According to SevenNet-l3i5 (machine-learned potential), ordered InSb$_{0.2}$As$_{0.8}$ [Cm] has a volume of 30.9 Å³/atom.
When RhTh (Cmcm) is measured, a = 3.866, b = 11.24, c = 4.22 Å (on the paper's own axes). According to r²SCAN, CrB-type RhTh has a lattice constant a of 3.895 Å, a lattice constant b of 11.60 Å, a lattice constant c of 4.111 Å, a density of 11.98 g/cm³ and a mean distance to the nearest neighbour of 2.863 Å.